Simulation summary

1. S4Se4TaW3 in Imm2, #44, (010) in-plane biaxial strain of -2.4%, no out-of-plane cell relaxation: HSE06+D3(BJ) calculated band gap 0.00 eV
2. intermetallic TiNi6Ga in P4/mmm, #123, shear strain of +5.4% between the [100] and [001] directions: rVV10 density of states N(E) averaged over approximately E_F ± 0.2 eV 0.768 states/eV per atom
3. Br2O6Sr in C2/c, #15, cell parameters taken from BaO6Br2: HSE06 (remark: doubtful) average electron effective mass 1.25 m₀
4. intermetallic Ta2MoOs in Fm-3m, #225, (111) in-plane biaxial strain of +3%: BEEF-vdW average volume per atom 17.1 Å³ per atom
5. ordered SnS0.4Te0.6 in R-3m, #166: PET-OMAD-S (machine-learned potential) formation energy from the elements -0.35 eV per atom
6. C18H14O2S2 in P-1, at 2 GPa: r2SCAN+D3(BJ) reciprocal of the direction-averaged inverse hole effective mass 1.344 m₀
7. intermetallic Mo3Pd2 in I4/mmm, #139: PET-OMAD-S (machine-learned potential) elastic stiffness c44 15.25 GPa, ν_H 0.430, polycrystalline P-wave velocity 5.138 km/s, speed of sound (shear waves, polycrystal) 1.800 km/s, Debye temperature from elastic wave velocities 248.0 K
8. bismuth iridate in Fd-3m, #227, uniaxial strain ε = -1.6% along [111]: PET-MAD-S 1.6 (machine-learned potential) E(ε) − E(0) 2.360 meV per atom, uniaxial stress σ (positive in tension) -3.833 GPa
9. Mo3ReSe4Te4 in Pm, #6, +1% axial strain along [010] at fixed cross-section: rev-vdW-DF2 calculated band gap 0.00 eV
10. PbMgSe2 (lead magnesium selenide) in Pmc21, #26: r2SCAN average volume per atom 31.6 Å³ per atom
11. Ag2GeO4Pb in I222, #23: mBEEF average volume per atom 15.2 Å³ per atom
12. CaMgSn2O6 (calcium magnesium tin oxide) in Pmn21, #31: HSE06 (remark: doubtful: it includes the strain energy of another functional's geometry) formation energy from the elements -2.20 eV per atom
13. LiEuBi in P63/mmc: r2SCAN+SOC density of states N(E) averaged over approximately E_F ± 0.2 eV 1.381 states/eV per atom, largest on-site spin moment 6.551 μ_B, largest single-atom μ_orb (magnitude) 0.222 μ_B
14. Sn3As4 (tin arsenide) in P-43m, #215, P = 2 GPa: MS2 average electron effective mass 0.26 m₀
15. LiAgBa2Te2F2 in P-4m2: PBEsol average volume per atom 23.8 Å³ per atom
16. GdGaO3 in Pm-3m: BLYP+U+SOC average electron effective mass 0.45 m₀
17. ordered Sn1.5Si1.5N4 in R3, #146: PBEsol average volume per atom 12.1 Å³ per atom
18. O8P2RbV in C2/m, #12: PBEsol average volume per atom 14.6 Å³ per atom; vs lab value: O8P2RbV (P21/c): volume = 14.31 Å³/atom (diffraction)
19. Ca4F4STe in Cmmm, #65, uniaxial strain ε = -1.2% along [010]: M11-L calculated band gap 2.95 eV
20. La2ZnSb4 (lanthanum zinc antimonide) in P-4m2, #115: SCAN density of states N(E) averaged over approximately E_F ± 0.2 eV 0.361 states/eV per atom
21. B1 yttrium phosphide: r2SCAN average volume per atom 22.9 Å³ per atom; vs lab value: volume = 22.57 Å³/atom (diffraction)
22. cubic sodium selenoantimonate, P = 6 GPa: HSE06@PBE calculated E_g^dir 1.545 eV
23. CaSnCl4 in C2/m: rev-vdW-DF2 formation energy from the elements -1.86 eV per atom
24. 2H-ScCuO2 in P63/mmc, +1.5% uniaxial strain along [0001]: rigid-ion Morse (force field) average volume per atom 12.8 Å³ per atom; vs lab value: unstrained ScCuO2 (P63/mmc): volume = 12.79 Å³/atom (250 K, diffraction)